DFT results

r²SCAN predicts that CoCu5Ga2S8 (space group I-4m2) (wavelength: 555, thickness: 200) has a minimum ħω_p over polarizations of 1.89 eV, a principal plasma energy ratio ħω_p,mid/ħω_p,max of 1, an optical reflectivity at a wavelength of 555 nm of 12 %, a plasmonic quality factor −ε1/ε2 at 555 nm of 0.00, a lightness L* of 44 and an a* value of 8.

r²SCAN predicts that B4MnNb (space group P6/mmm) has a G-modulus of 177 GPa and a Young's modulus of 418 GPa.

r2SCAN+U gives Ni2TiO4 (space group Fd-3m) a fully quasiharmonic direction-averaged coefficient of linear thermal expansion at 300 K (r²SCAN+U) of 6.5 ppm/K, a r²SCAN+U fraction of the positive part of CTE(300 K) compensated by modes with γi < 0 of 0.00 % and a ratio of lattice thermal conductivity to linear thermal expansion coefficient at 300 K (r2SCAN+U) of 3.83 MW/m.

r2SCAN+rVV10 predicts that Bi2PbSe4 (space group R-3m) (no spin) has a ρ_calc of 7.70 g/cm³ and an E_coh per atom of 3.22 eV/atom.

harmonic phonons in HSE06 (as a correction to r2SCAN's) gives TeO2 (space group P3221) (element: O) a lowest HSE06 optical phonon frequency at Γ (negative if imaginary) of 43 cm-1, an ω_max(Γ) (HSE06, no LO-TO splitting) of 854 cm-1, a minimum phonon frequency over cell-doubling q-points from HSE06 (negative values denote imaginary frequencies) of -57 cm-1, a HSE06 most negative phonon frequency (0 if no imaginary modes) of -57 cm-1 and an upper limit of the phonon spectrum calculated with HSE06 of 886 cm-1. Experimentally, TeO2 (alpha-TeO2 tetragonal, P41212) has a highest zone-centre phonon of 784 cm⁻¹ (single crystal, polarized Raman).

r²SCAN predicts that Au5Na3S4 (40-41) (space group R-3m) has a specific surface energy of 0.4 J m-2.

r2SCAN with the coupling to phonons predicts that ScZr2 (space group P63/mmc) (spin-orbit: if heavy) has a Sommerfeld coefficient γ (r2SCAN, SOC-corrected where applicable) of 19.16 mJ/(mol K²).

r²SCAN gives RhIr3Sb4Se4 (space group R3) a ΔEf of -0.6 eV/atom.